DFT results

We ran DFT-HSE06 on Zn3PbTeSeS2 in Pm, no. 6 and found that its volume per atom is 25.6 Å³/atom.

We ran EAM (force field) on AuPt5 in P4/mmm, no. 123 ((001) in-plane biaxial strain of +2.4%) and found that its volume per atom is 16.2 Å³/atom.

We ran DFT (LDA) on Lu2TeSeH2 in P-6m2 (2 + 2 superlattice) and found that its volume per atom is 15.7 Å³/atom.

When In3CuRh2 in Cmmm, no. 65 is calculated with r2SCAN-L, the volume per atom is 16.9 Å³/atom.

We ran PET-MAD-S 1.6+D3(BJ) (machine-learned potential) on Ca2TeF2 in Fmmm, no. 69 and found that its volume per atom is 19.3 Å³/atom.

Experiment gives LaNbO4 (C2/c) a volume of 13.85 Å³/atom (diffraction). When LaNbO4 in I41/amd is calculated with OFR2, the volume per atom is 16.2 Å³/atom.

When LiInSe2 in I41/amd is calculated with DFT-r2SCAN, the volume per atom is 21.9 Å³/atom.

We ran PET-MAD-S 1.6 (machine-learned potential) on Ca8Cd3Ag in P422 and found that its volume per atom is 33.2 Å³/atom.